Calculated properties

Task: estimate the r2SCANh result for PtPb$_3$Se$_2$Te$_2$ (space group Pm).
Answer: theoretical E$_g$ 0.6 eV

Task: estimate the PBE result for Co$_3$PtSi$_4$ (space group R3).
Answer: B$_0$ 215 GPa

Task: estimate the r2SCAN+D3(BJ) result for a 2D sheet of Sb2SSeTe (in-plane ε_xx = ε_yy = +3%) (remark: doubtful).
Answer: E$_{vac}$ − E$_{VBM}$ 5.3 eV

Task: estimate the LDA result for KHF$_2$ (space group I4/mcm) (under uniaxial strain of +0.75% in the [100] direction).
Answer: theoretical E$_g$ 7.2 eV

Task: estimate the PBE result for YGa$_2$AlN$_4$ (space group Pm) (remark: doubtful: it includes the strain energy of another functional's geometry).
Answer: formation energy per atom -0.8 eV atom⁻¹

Task: estimate the PBEsol result for LaYAl$_2$O$_6$ (space group P4/mmm) (5 GPa).
Answer: (V − V$_0$)/V$_0$ -2.224 %

Task: estimate the MACE-MPA-0+D3(BJ) (machine-learned potential) result for BaAl2ZrO6 (space group R32).
Answer: formation energy per atom -3.1 eV atom⁻¹

Task: estimate the PBEsol result for CdZnS$_2$ (space group R3m) (under uniaxial strain of -2.4% in the [0001] direction).
Answer: direction-averaged hole mass m$_h$ (harmonic mean) 0.324 mₑ, energy relative to the unstrained structure 3.872 meV per atom and uniaxial stress (+ tensile, − compressive) -2.205 GPa

Q: What does HSE06@PBE give for Sn$_2$S$_3$Se (space group Cm) (1.5 GPa)?
A: The theoretical E$_g$^dir is 1.533 eV.

Q: What does PBE give for Na$_2$HgO$_2$ (space group I4/mmm) (+1.2% shear deformation between [100] and [001])?
A: The energy relative to the unstrained structure is 0.096 meV per atom and the shearing stress (τ) is 0.159 GPa.

Q: What does PBE+D3(BJ) give for HfSSe (space group Pm) (-1.5% biaxial strain parallel to (001))?
A: The atomic volume is 22 Å3/atom.

Q: What does revTPSS give for Nb$_3$Ru$_2$Al$_3$ (space group Pmm2)?
A: The N(E) within ~0.2 eV of E$_F$ is 0.622 states/eV per atom.

Q: What does HSE06 give for SnSi$_5$Ge$_6$ (space group Pmm2) (remark: doubtful: the step to a band edge, which was taken from another method's bands, may not hold here)?
A: The theoretical E$_g$ is 0.7 eV.

Task: estimate the LDA result for HfRuN$_2$ (space group P-6m2).
Answer: N(E) within ~0.2 eV of E$_F$ 0.653 states/eV per atom and average Fermi velocity 2.880 10⁵ m/s

Task: estimate the LDA result for HfWO4 (space group P21/c).
Answer: distance from hafnium to the closest atom in its first coordination shell 2.035 Å and longest Hf–neighbour distance in the first coordination sphere 2.125 Å

Q: What does PET-MAD-S 1.6 (machine-learned potential) give for Cd2WGeO6 (space group R3) (remark: without LO-TO splitting)?
A: The highest-frequency Γ mode without LO–TO splitting is 754 cm^-1.

Task: estimate the PBE+rVV10L result for MgLa$_2$O$_4$ (space group I4/mmm) (under uniaxial strain of +0.8% in the [110] direction).
Answer: CBM effective mass 0.58 mₑ

Task: estimate the GFN1-xTB (tight binding) result for TiS (space group P-6m2) (-2% uniaxial strain along [0001]).
Answer: atomic volume 16 Å3/atom
Experiment gives unstrained TiS (R-3m) a volume of 14.86 Å³/atom (diffraction).

Q: What does PBEsol give for Al$_2$ScInN$_4$ (space group R3m)?
A: The CBM effective mass is 0.55 mₑ.

Q: What does PBEsol give for Ag$_3$Cu$_5$O$_4$ (space group Cm) (under uniaxial strain of +1.6% in the [001] direction)?
A: The a is 6.227 Å, the cell parameter along the b axis is 5.937 Å, the lattice parameter c is 9.318 Å, the ρ is 6.925 g/cc, the mean distance to the closest neighbouring atom is 1.887 Å and the distance from oxygen to the closest atom in its first coordination shell is 1.801 Å.

Task: estimate the LDA result for a 2D slab of PbO.
Answer: theoretical E$_g$ 2.6 eV

Task: estimate the PET-OMat-S (machine-learned potential) result for ZB GaAs.
Answer: atomic volume 24 Å3/atom
Measurements on it find a volume of 22.59 Å³/atom (diffraction).

Task: estimate the PET-OMat-S (machine-learned potential) result for MnFe2Pt4Ni5 (space group Pmmm).
Answer: lowest q = 0 optical phonon frequency ν$_{opt}$ (minus sign if imaginary) 72.37 cm^-1

Task: estimate the MACE-MPA-0+D3(BJ) (machine-learned potential) result for In$_3$GaN$_4$ (space group Pm) (+4.5% shear deformation between [001] and [010]).
Answer: energy relative to the unstrained structure 5.007 meV per atom and shearing stress (τ) 2.433 GPa